Calculated properties

* Tl2InGaTe4 in P4/nbm: HSE06 theoretical VBM–CBM gap 0.90 eV [lab value: Tl2InGaTe4 (alloy, I4/mcm): band gap = 0.85 eV (thermal gap from resistivity and Hall carrier density)]